crystal  space group  functional  V/N [Å³/atom]  expt.
ScMnPd14  P4/mmm  DFT (r2SCAN)  15  -
LiMgPSe$_4$  No. 82  r2SCAN+rVV10  26  -
ScMgRh  No. 62  DFT (r2SCAN)  18  -
V$_7$Cr  No. 139  DFT (r2SCAN)  13  -
LaScSe$_2$  No. 166  DFT (r2SCAN)  24  -
C$_8$H$_{16}$N$_6$O$_6$S$_2$  No. 2  r2SCAN+rVV10  9  volume = 9.47 Å³/atom (296 K, diffraction)
Ni$_3$ZrS$_3$  No. 148  DFT (r2SCAN)  15  -
K2CeI2Cl4  C2/m, #12  r2SCAN+rVV10  35  -
RbNaNpF$_6$  No. 163  r2SCAN+U  20  -
La2Ni3RuSn4  P-4m2  DFT (r2SCAN)  21  -
SiO2  C2/m  DFT (r2SCAN)  16  SiO2 (P3121): volume = 12.58 Å³/atom (diffraction)
Tl$_2$Sc$_2$SnS$_6$  No. 12  r2SCAN+rVV10  25  -
Y$_8$CuAg$_2$  No. 12  DFT (r2SCAN)  28  -
MgZnPdF$_6$  No. 163  DFT (r2SCAN)  12  -
Zr$_4$PtZn  No. 97  DFT (r2SCAN)  20  -
Li$_2$PtI$_6$  No. 148  r2SCAN+rVV10  32  -
NaMn$_3$I$_8$  No. 166  r2SCAN+U+rVV10  34  -
NiMn(SeO$_4$)$_2$  No. 164  r2SCAN+U  13  -
CaLaCu$_3$  No. 63  DFT (r2SCAN)  22  -
NiPd6Cu  C2/m  DFT (r2SCAN)  14  -
NaAgPuSe$_3$  No. 63  r2SCAN+rVV10  25  -
Zn$_4$MnTe$_4$Se  No. 82  r2SCAN+rVV10  27  -
Cs$_4$HBrCl$_2$  No. 10  r2SCAN+rVV10  41  -
CeCd  No. 123  DFT (r2SCAN)  29  CeCd (Pm-3m): volume = 28.76 Å³/atom (diffraction)